Calculated properties

DFT-PBE gives a 2D form of Al2GaIn3Se6 (remark: doubtful) an ionisation energy of 6.16 eV.
DFT-PBE gives Ag3AuCu2Sn2 (Amm2) (-2.25% (001) biaxial strain, out-of-plane dimension fixed) a near-Fermi-level density of states (DOS, window half-width ≈ 0.2 eV) of 0.255 states/eV per atom and a mean in-plane stress (negative in compression) of -4.688 GPa.
MS2 predicts that L11 PtAg (R-3m) (remark: doubtful: it includes the strain energy of another functional's geometry) has an E_f of -0.01 eV/atom.
EAM (force field) predicts that Cu5W (P6_322) (P = 6 GPa) has a volume of 11.9 Å3/atom.
DFT-PBE predicts that AlBaHSi (P3m1) (biaxial ε_∥ = -2.4%, (0001) plane) (remark: without LO-TO splitting) has a maximum zone-center phonon frequency (no LO-TO splitting) of 1260 cm-1.
DFT-PBEsol predicts that Mo3N7W4 (P-6m2) has a volume of 10.0 Å3/atom.
DFT-PBE predicts that HgPdSi2 (Cmcm) has an E_f of 0.02 eV/atom.
HSE06@PBE predicts that ordered Mg0.375Zn0.625O (Pm) (uniaxial [001] strain of +2%) has a calculated minimum direct energy gap of 3.354 eV.
DFT-PBEsol predicts that ordered SnSe0.5Te0.5 (R-3m) (remark: doubtful: it includes the strain energy of another functional's geometry) has an E_f of -0.40 eV/atom.
PBE+D3(BJ) gives Ta4RuS8 (P-3m1) (+1.5% biaxial strain in the (0001) plane) a volume of 17.7 Å3/atom.
PET-OMAD-S+D3(BJ) (machine-learned potential) predicts that Br6Cs5Rb (P2/m) (uniaxial [100] strain of -0.8%) has a ΔE vs. the undeformed cell of 0.205 meV per atom and an axial stress under uniaxial loading (tensile positive) of -0.241 GPa.
GFN1-xTB (tight binding) gives B6N5P (P-62m) a calculated VBM–CBM gap of 1.11 eV.
DFT-r2SCAN predicts that GeSiW (Cm) (uniaxial [010] strain of +2%) has a near-Fermi-level density of states (DOS, window half-width ≈ 0.2 eV) of 0.110 states/eV per atom, a ΔE vs. the undeformed cell of 7.173 meV per atom and an axial stress under uniaxial loading (tensile positive) of 8.120 GPa.
rVV10 predicts that ordered AlAs0.5Sb0.5 (R3m) (biaxial ε_∥ = +2%, (11-20) plane) has a ΔE vs. the undeformed cell of 7.585 meV per atom and a mean in-plane stress (negative in compression) of 2.192 GPa.
DFT-PBEsol gives AuCoHfLa (Amm2) an E_f of -0.27 eV/atom.
DFT-PBEsol predicts that Al2MnTe4 (Fmm2) (biaxial ε_∥ = -2.4%, (001) plane) has a calculated VBM–CBM gap of 0.27 eV.
r2SCAN+rVV10 gives NbW3Te8 (Pmm2) a volume of 26.1 Å3/atom.
GFN1-xTB (tight binding) predicts that ordered AgCl0.6I0.4 (Immm) (biaxial ε_∥ = +2%, (001) plane) (remark: doubtful) has a hole effective mass (harmonic mean over directions) of 0.637 m0.
DFT-PBE predicts that ScInSiGeO7 (P1) has an electron band mass of 0.44 m0.
DFT-PBE predicts that a sheet of MoS2 (+1% uniaxial strain along a shortest lattice vector, other dimensions held) has a conduction band minimum below the vacuum level of 4.33 eV.
DFT-PBE predicts that a 2D form of BiClHf (biaxially strained in plane by +3%) has a mean distance to the closest neighbouring atom of 2.796 angstrom, a thickness between the outermost atoms of 4.128 angstrom, a shortest bond length from Hf to its first coordination sphere of 2.628 angstrom and a d_max from Hf to its first coordination shell of 2.628 angstrom.
DFT-PBEsol predicts that Co2NF (R3m) has a mean Fermi velocity ⟨v_F⟩ of 2.186 10⁵ m/s and a highest spin magnetic moment among all atomic sites of 1.874 μ_B.
DFT-r2SCAN gives Fe3O6Te (R3) a volume of 11.2 Å3/atom.
DFT-PBEsol predicts that O8Ti3V (C2/m) (biaxial ε_∥ = -0.75%, (100) plane) has a highest spin magnetic moment among all atomic sites of 0.654 μ_B, a ΔE vs. the undeformed cell of 1.123 meV per atom and a mean in-plane stress (negative in compression) of -2.314 GPa.
DFT-r2SCAN gives CN3Nb4 (Pm-3m) (same cell size and shape as Hf4CN3) a bulk modulus K of 229 GPa.
PET-OMAD-S (machine-learned potential) gives Pt2ZnSn (F-43m) (at 16 GPa) (remark: without LO-TO splitting) a maximum zone-center phonon frequency (no LO-TO splitting) of 197 cm-1.
PET-OMat-S (machine-learned potential) gives HgPbTe4Zn2 (Cm) an E_f of -0.30 eV/atom.
PET-OMat-S (machine-learned potential) predicts that a 2D form of TaTe4W (biaxially strained in plane by +1%) has a ΔE vs. the undeformed cell of 1.738 meV per atom and an avg. in-plane σ_2D (tension > 0) of 0.718 N/m.
RPBE predicts that wurtzite silicon carbide has a volume of 10.7 Å3/atom. In experiments on SiC (P63mc), the volume is 10.34 Å³/atom (diffraction).
DFT-PBEsol gives BeCdSeTe (Amm2) a calculated VBM–CBM gap of 0.00 eV.
DFT-PBE predicts that Hg2CuTi-type CoSiTi2 (biaxial ε_∥ = -2%, (001) plane) has a magnetization M of 0.75 Bohr magnetons per atom.
MACE-MPA-0 (machine-learned potential) predicts that NbO4V (Pmma) has a lowest optical-branch frequency at the BZ center (negative for an imaginary mode) of -721.9 cm-1.